According to DFT (PBEsol), WRu2Zn (Fm-3m, cubic) (at 2.5 GPa) has a volume of 13.7 Å³ per atom.
According to DFT (PBEsol), ZrFeRhGa (F-43m, cubic) (at 9 GPa) has a volume of 13.7 Å³ per atom.
At the DFT (PBEsol) level, ordered Cd0.25Zn0.75O (P-4m2, tetragonal) shows a volume of 12.8 Å³ per atom.
According to optPBE-vdW, theta-manganese mononitride (I4/mmm, tetragonal) (+2.4% biaxial strain in the (001) plane) has a volume of 9.3 Å³ per atom.
According to DFT (LDA), TiSi2C3 (I-4m2) (-0.75% uniaxial strain along [001]) has a volume of 11.0 Å³ per atom.
According to DFT (PBEsol), ZrIr2Cu (P4/mmm, tetragonal) has a volume of 14.8 Å³ per atom.
According to rigid-ion Morse (force field), Sr3Ti2ZrO9 (P-3m1, trigonal) (-1.2% biaxial strain in the (0001) plane) has a volume of 12.6 Å³ per atom.
At the mBEEF level, TaNbCu3Al3 (P4mm, tetragonal) (+1.5% biaxial strain in the (001) plane) shows a volume of 14.6 Å³ per atom.
At the hybrid DFT (HSE06) level, ZrCuGa (P-6m2, hexagonal) shows a volume of 16.7 Å³ per atom.
According to SevenNet-l3i5 (machine-learned potential), KRb2F3 (I4/mmm, tetragonal) has a volume of 30.0 Å³ per atom.
At the SevenNet-0 (machine-learned potential) level, PdInNiSn2 (P3m1) shows a volume of 19.9 Å³ per atom.
At the SOGGA level, Nb3MoRu2 (Cmmm, orthorhombic) (-1.5% biaxial strain in the (001) plane) shows a volume of 15.4 Å³ per atom.
At the DFT (LDA) level, ordered K0.5Li0.5F (R-3m, rhombohedral) shows a volume of 18.2 Å³ per atom.
At the PET-OMAD-S (machine-learned potential) level, SrAg2GaIn (Imm2, orthorhombic) (remark: doubtful: it relaxed to a cell whose proportions differ from the given one's by over 8%) shows a volume of 22.7 Å³ per atom.
At the PET-OMat-S (machine-learned potential) level, La2Ru4ZnGe3 (P-4m2) shows a volume of 18.9 Å³ per atom.
At the PET-OMat-S (machine-learned potential) level, BaAlGaB2O7 (R3, rhombohedral) (+1.2% uniaxial strain along [11-20]) shows a volume of 15.8 Å³ per atom.
At the PET-OMat-S (machine-learned potential) level, TaPtAl (I4mm) shows a volume of 15.8 Å³ per atom.
According to DFT (r2SCAN), CuIr3 (Cmmm, orthorhombic) has a volume of 13.8 Å³ per atom.
At the DFT (r2SCAN) level, TaNb2Si2 (P4/mbm) shows a volume of 15.8 Å³ per atom.
At the DFT (LDA) level, Fe2CoPt3 (P2/m, monoclinic) shows a volume of 12.9 Å³ per atom.
According to optB88-vdW, SO3 (P21/c) has a volume of 12.9 Å³ per atom. When it is measured, the volume is 13.78 Å³/atom (diffraction).
According to DFT (PBEsol), MnTiF6 (manganese fluorotitanate) (Fm-3m, cubic) (-2% uniaxial strain along [111]) has a volume of 15.4 Å³ per atom.
At the DFT (r2SCAN) level, w-boron nitride (P63mc, hexagonal) (+0.5% biaxial strain in the (11-20) plane) shows a volume of 6.0 Å³ per atom. Measurements on unstrained BN (F-43m) find a volume of 5.91 Å³/atom (diffraction).
According to DFT (PBEsol), FeSi2 (iron disilicide) (P42/mnm, tetragonal) has a volume of 14.4 Å³ per atom. Experiment gives FeSi2 (P4/mmm) a volume of 12.88 Å³/atom (diffraction).